First-principles data

rhombohedral Sr2CuO2I (R-3m) by DFT (r2SCAN) => formation energy from the elements -2.1 eV per atom
cubic MoCo2Be20 (Fd-3m) by DFT (r2SCAN) => formation energy from the elements -0.1 eV per atom
monoclinic Sr3Os2Tc2O12 (C2) by DFT (r2SCAN) => formation energy from the elements -2.0 eV per atom
monoclinic TiBO3 (titanium borate) (C2/c) by r²SCAN+U+rVV10 => formation energy from the elements -3.0 eV per atom
cubic CdTe2 (Pa-3) by DFT (r2SCAN) => formation energy from the elements -0.3 eV per atom
trigonal Zn2Fe(CN)6 (P-31m) by DFT (r2SCAN) => formation energy from the elements 0.1 eV per atom [lab value: Zn2Fe(CN)6 (phase not stated): formation enthalpy 49.4 kcal/mol, or 0.143 eV/atom (298 K)]
Ni4Be2Al3 (I4/mmm) by DFT (r2SCAN) => formation energy from the elements -0.5 eV per atom
cubic TiVN2 (Fd-3m) by DFT (r2SCAN) => formation energy from the elements -1.6 eV per atom
cubic Hg3S2F2 (I213) by r²SCAN+rVV10 => formation energy from the elements -0.9 eV per atom
SmZn5 (F-43m) by DFT-PBE => formation energy from the elements -0.1 eV per atom
Ac2MnPdO6 (P21/c) by r²SCAN+U => formation energy from the elements -2.6 eV per atom
triclinic Cs2AgTaS4 (P-1) by r²SCAN+rVV10 => formation energy from the elements -1.2 eV per atom
hexagonal V2PtN (P63/mmc) by DFT (r2SCAN) => formation energy from the elements -0.9 eV per atom
Ba2Ti3Mo2O9 (P4/mmm), no spin by DFT-PBE => formation energy from the elements -2.6 eV per atom
Co2MnF6 (Cm) by r²SCAN+U => formation energy from the elements -2.5 eV per atom
trigonal ScAlN2 (P3m1) by hybrid DFT (HSE06) => formation energy from the elements -1.6 eV per atom
monoclinic NaAlSi3O8 (P2) by DFT (r2SCAN) => formation energy from the elements -3.0 eV per atom [lab value: NaAlSi3O8 (low albite, P-1): formation enthalpy -3922 kJ/mol (298 K)]
Ti3N2 (R-3c) by DFT (r2SCAN) => formation energy from the elements -1.6 eV per atom
cubic Mn2TiSi (Fm-3m) by DFT-PBE => formation energy from the elements -0.5 eV per atom
(H2OCl)(SO3Cl) (Cm) by r²SCAN+rVV10 => formation energy from the elements -0.9 eV per atom
cubic PtAs2 (platinum diarsenide) (Pa-3) by DFT (r2SCAN) => formation energy from the elements -0.6 eV per atom [lab value: formation enthalpy -0.607 eV per atom (give or take 0.051, at 298 K, from decomposition pressures by torsion effusion)]
Ca2MnFeO5 (Pnma) by r²SCAN+U => formation energy from the elements -2.5 eV per atom
monoclinic Lu4B2O9 (P21/c) by hybrid DFT (HSE06) => formation energy from the elements -3.3 eV per atom
monoclinic AgRuF7 (P21) by r²SCAN+rVV10 => formation energy from the elements -1.8 eV per atom
orthorhombic FeSbO4 (iron antimonate) (Pmn21) by r²SCAN+U => formation energy from the elements -1.6 eV per atom
rhombohedral Ra2ScNbO6 (R-3m) by DFT (r2SCAN) => formation energy from the elements -3.3 eV per atom
monoclinic Tl3SnSbSe4 (Cm) by r²SCAN+rVV10 => formation energy from the elements -0.4 eV per atom
monoclinic Li6Ni13Si6O32 (C2/m) by r²SCAN+U => formation energy from the elements -1.9 eV per atom
Cs2BaP2O7 (R-3m) by hybrid DFT (HSE06) => formation energy from the elements -2.6 eV per atom
orthorhombic LaRuB4 (Cmmm) by DFT (r2SCAN) => formation energy from the elements -0.5 eV per atom
smithsonite (zinc carbonate) by DFT-PBE => formation energy from the elements -1.4 eV per atom [lab value: formation enthalpy -810.7 kJ/mol, or -1.68 eV/atom (298 K)]
tetragonal LaNi2Ge2 (I4/mmm), NM calculation by DFT (r2SCAN) => formation energy from the elements -0.7 eV per atom